Computed values

Formula, Space group, Case, Theory, Remark, Result, measured
Ba2Al3Sn, Pmm2, on the lattice of Ba2Ga3Sn, PBEsol+D3(BJ), -, mean density of states in a window of roughly ±0.2 eV centred on E_F 0.631 states/eV per atom, -
beta-V2O5, P21/m, -, r²SCAN+D3(BJ), -, average volume per atom 11.2 Å^3/atom, V2O5 (Pmmn): volume = 12.65 Å³/atom (diffraction)
Sr2Ca4TeSe5, C2, -, evGW0@r²SCAN, -, calculated band-gap energy 3.62 eV, -
GaAl3As2PSb, Pm, -1% biaxial strain in the (001) plane, HSE06, -, maximum distance from As to its first-shell neighbors 2.515 angstrom; (001) out-of-plane strain 0.501 %, -
CoPt8, No. 139, (001)-plane biaxial strain: -0.75%, SevenNet-0 (machine-learned potential), -, average volume per atom 15.3 Å^3/atom, -
HgBe2SSe2, No. 156, -, Hartree-Fock, -, calculated band-gap energy 7.58 eV, -
AlInWO6, No. 149, (10-10)-plane biaxial strain: -2%, PBEsol, -, static dielectric constant ε_0 25.6, -
BiSb3S6, No. 8, -, PET-OMAD-S+D3(BJ) (machine-learned potential), -, lowest zone-center optical phonon frequency (negative if imaginary) 51.78 cm^-1, -
In2Al3Sb4As, No. 160, -, HSE06, -, average electron effective mass 0.07 mₑ, -
Sr2SnO2Se2, No. 12, -, mTASK, -, average electron effective mass 1.84 mₑ, -
L10 PdCu, -, -, HSE06, -, enthalpy of formation -0.22 eV per atom, PdCu (Pm-3m): formation enthalpy = -25.3 kJ/mol
BaB2HfO6, No. 148, +2% uniaxial strain parallel to [11-20], M05-2X, -, calculated direct band gap 9.801 eV, -
WHfMoO6, P312, -, PBEsol, doubtful, mean density of states in a window of roughly ±0.2 eV centred on E_F 0.549 states/eV per atom; largest atomic spin magnetic moment 0.911 μ_B, -
Th3P4-type Ti3N4, -, -, LDA, -, enthalpy of formation -1.70 eV per atom, -
In2GaAlP4, No. 121, -, B1WC, -, calculated band-gap energy 2.15 eV, "Al0.25Ga0.25In0.5P (alloy, F-43m): band gap = 2.25 eV (disordered alloy, at direct-indirect crossover composition)"
Y4PdZn, No. 123, -, r²SCAN, -, average volume per atom 26.2 Å^3/atom, -
K2NiF4-type Ca2SiO4, No. 139, +1.6% uniaxial strain parallel to [110], v2-sregTM, -, calculated band-gap energy 4.43 eV, -
TiAg4Al, Cmmm, -, r²SCAN, -, mass density 8.489 g/cm^3; average distance from each atom to its closest neighbor 2.767 angstrom; lattice constant a 4.698 angstrom; lattice parameter b 8.983 angstrom; unit-cell parameter c 4.694 angstrom; mean distance between the silver site and the 14 closest atoms 2.970 angstrom, -
Au2Ag2SnSb, I4mm, -, SevenNet-l3i5 (machine-learned potential), -, c44 13.37 GPa; VRH Poisson's ratio 0.419; longitudinal sound speed in the polycrystalline material 3.154 km/s; polycrystalline transverse sound velocity 1.178 km/s; Debye temperature from elastic constants 143.7 K, -
NaPbSeCl, No. 160, -, MS2, -, direction-averaged hole mass m_h (harmonic mean) 0.883 mₑ, -
TaMo5, No. 65, -, PBEsol, without LO-TO splitting, highest Γ-point phonon frequency 262 cm^-1, -
PoTeSe4, P2/m, -, vdW-DF2, -, average volume per atom 32.6 Å^3/atom, -
ZnSi, No. 166, cell parameters taken from ZnAl, r²SCAN, -, c-axis resistivity–mean free path product 6.115 10⁻¹⁶ Ω m², -
BeCd3S2Se2, No. 160, "(10-10) plane strained biaxially by +1%, remaining dimensions unchanged", RS-DDH, -, calculated band-gap energy 1.90 eV, -
Mo3Ir, No. 223, -, WC, -, mean density of states in a window of roughly ±0.2 eV centred on E_F 1.131 states/eV per atom, -
RuCu4, R-3m, -, HISS, -, mean density of states in a window of roughly ±0.2 eV centred on E_F 0.403 states/eV per atom, -
Ga5AlP6, No. 21, -, HSE06, -, calculated band-gap energy 2.29 eV, -
BaNi2Sn2O7, No. 139, -, HSE06, not the ground state, calculated band-gap energy 2.49 eV, -
Sr2PtPd3, No. 166, (10-10)-plane biaxial strain: -1.6%, PET-MAD-S 1.6 (machine-learned potential), -, lowest zone-center optical phonon frequency (negative if imaginary) 78.54 cm^-1, -
InB4NAs4, No. 160, -, SG4, -, enthalpy of formation -0.03 eV per atom, -
NbNi2, No. 71, -, r²SCAN, -, mass density 9.083 g/cm^3; average distance from each atom to its closest neighbor 2.569 angstrom; lattice constant a 2.756 angstrom; lattice parameter b 3.540 angstrom; unit-cell parameter c 7.883 angstrom; mean distance between the niobium site and the 12 closest atoms 2.637 angstrom, -
K2Rb2SeSO6, No. 156, -, r²SCAN+D3(BJ), -, average volume per atom 19.3 Å^3/atom, -